* ordered ReSi₀.₅Ge₀.₅(100) slab in P2₁, 9.6-Å-thick slab: DFT-PBE theoretical bandgap 0.0 eV
* MgCd in Amm2: DFT-PBEsol theoretical density 5.516 g cm⁻³, nearest-neighbor distance averaged over all atoms 3.023 Å, unit-cell parameter a 5.084 Å, b-axis lattice constant 9.206 Å, lattice parameter c 5.276 Å, average bond length from Cd to its 12 closest atoms 3.074 Å
* WC-type niobium(III) nitride in P6̄m2, neutral N interstitial, 36-atom supercell, N-rich conditions: PET-MAD-S 1.6 (machine-learned potential) ΔEf 4.0 eV
* MoSeTe in P6̄m2, Cr at the Mo position (next to 3 Se and 3 Te), doped with 25% chromium: rev-vdW-DF2 (remark: doubtful) unit-cell parameter a 3.399 Å, lattice parameter c 26.95 Å, mean dopant-site bond length (CN = 6) 2.546 Å, relative change in volume per atom -1.754 %
* Ga₂NbTi(110) slab in Pmmm, 11.4-Å-thick slab: PW91 E_vac − EF 4.5 eV
* AgIn₃Na₂S₆(010) slab in C2/m, 11.3-Å-thick slab: DFT-PBEsol nearest-neighbor distance averaged over all atoms 2.524 Å, slab thickness between the outermost nuclei 10.15 Å, min. internuclear distance 2.340 Å
* O₄TiV in P4̄2₁m: DFT-PBEsol D(E) averaged from about 0.4 eV below to about 0.4 eV above EF 0.393 states/eV per atom, near-EF spin polarization 80.79 %, largest local magnetic moment (spin contribution) 0.720 μB
* Sn3Ge3SeS2Te3 in Cm, (010) surface, 18.6 Å film: HSE06@PBE VBM depth below vacuum 4.7 eV
* AuGaMg in P31m: DFT-PBEsol D(E) averaged from about 0.4 eV below to about 0.4 eV above EF 0.298 states/eV per atom
* Mn2GaAl in Pmmm, (110) surface, 13.0 Å film: DFT-PBE total magnetic moment per atom 1.3 μ_B/atom
* L10 PdPt in P4/mmm, (110) surface, 13.6 Å film: rev-vdW-DF2 E_vac − EF 5.7 eV
* ordered Hf₀.₂₅Zr₀.₇₅O₂ in I4̄2m, Y at the Zr position (site 2 of 2), doped with 16.7% yttrium: DFT-PBEsol (remark: doubtful) net spin magnetization integrated over the cell 0.344 μB, largest local magnetic moment (spin contribution) 0.045 μB
* stishovite (silicon(IV) oxide) in P4₂/mnm, (110)-oriented surface, 15.0-Å-thick slab: HSE06@PBE electron affinity 3.5 eV [expt.: SiO2 (phase not stated): electron affinity 0.9 eV]
* ordered Hf₀.₂₅Zr₀.₂₅Ti₀.₅O₂(100) slab in Imm2, 10.1-Å-thick slab: DFT (r2SCAN) theoretical bandgap 2.1 eV
* Cu₃In₂Pd₃ in Pmm2: BLYP D(E) averaged from about 0.4 eV below to about 0.4 eV above EF 0.325 states/eV per atom
* Sb₂Se₂Te, neutral vacancy on the Se sublattice (3-fold site) in a sheet, +1.5% in-plane biaxial strain, 35-atom supercell: DFT-PBE (remark: doubtful) electron affinity 4.2 eV
* O₆RuSr₂Zr in I4/m, neutral vacancy on the Sr sublattice, 30-atom host supercell, chemical potentials taken from the elemental phases: MACE-MPA-0 (machine-learned potential) ΔEf 5.4 eV
* c-elemental silicon(111) slab, 12.6 Å thick hydrogen-passivated film: hybrid DFT (HSE06) electron affinity 3.5 eV
* zinc-blende ZnSe in F-43m, (110) surface, 15.9 Å film: DFT (LDA) electron affinity 4.4 eV [expt.: electron affinity 4.12 eV ((110) face, photoemission ionisation energy minus band gap)]
* FeIn2S4 in I41/amd, Se substituting for S, 1 in 16: DFT-PBEsol D(E) averaged from about 0.4 eV below to about 0.4 eV above EF 0.382 states/eV per atom, near-EF spin polarization -89.20 %, net spin magnetization integrated over the cell 16 μB, largest local magnetic moment (spin contribution) 3.064 μB
* InAlN2 in I-42d, (110) surface, 8.3 Å film: DFT-PBEsol nearest-neighbor distance averaged over all atoms 1.916 Å, slab thickness between the outermost nuclei 7.008 Å, min. internuclear distance 1.798 Å
* CoNiPd(112̄0) slab in P3m1, 5.2-Å-thick slab: DFT-PBEsol E_vac − EF 4.6 eV
* ordered Mg₀.₂₅Zn₀.₇₅S in P3m1, neutral vacancy on the Zn sublattice (site 1 of 3), 32-atom supercell: DFT-PBEsol (remark: doubtful: the moment doesn't fit the electron count, so bands are partly filled on this k-mesh) net spin magnetization integrated over the cell 1.477 μB, largest local magnetic moment (spin contribution) 0.183 μB
* Ag3Al4 in I4/mmm: EAM (force field) Hill shear modulus 28.73 GPa, E_Hill 77.95 GPa, second-order elastic constant C11 131.9 GPa, second-order elastic constant C12 59.52 GPa, second-order elastic constant C13 78.00 GPa, second-order elastic constant C33 120.2 GPa
* ordered AlSb₀.₇₅P₀.₂₅ in P4̄3m: PBE0@PBE theoretical bandgap 2.1 eV
* In₃N₄Y in Pmmm: SCAN D(E) averaged from about 0.4 eV below to about 0.4 eV above EF 0.012 states/eV per atom
* ordered LiTa₀.₅Nb₀.₅O₃ in R3: DFT (LDA) (remark: doubtful) effective mass of electrons 1.23 m_e
* MoS₆TaW in Cm: PBE+D3(BJ) D(E) averaged from about 0.2 eV below to about 0.2 eV above EF 0.323 states/eV per atom
* diniobium pentoxide, neutral vacancy on the Nb sublattice (5-fold site) in a sheet, 28-atom supercell, O-rich conditions: MACE-MPA-0 (machine-learned potential) ΔEf 2.7 eV
* fcc nickel, neutral vacancy, 27-atom supercell: DFT-PBE average outward displacement of the defect's nearest neighbors -0.027 Å, largest host-atom relaxation distance 0.027 Å
* ordered Sr₀.₅Ca₀.₅H₂, slab model of the (010) surface, film thickness ~14 Å, plane indexed on the ordered lattice, F replacing the outermost H atoms: DFT (LDA) VBM depth below vacuum 4.0 eV
* SiSe2 in Ibam, B substituting for Si, 8.33% B: PBE+D3 (remark: doubtful: the moment doesn't fit the electron count, so bands are partly filled on this k-mesh) net spin magnetization integrated over the cell 0.888 μB, largest local magnetic moment (spin contribution) 0.101 μB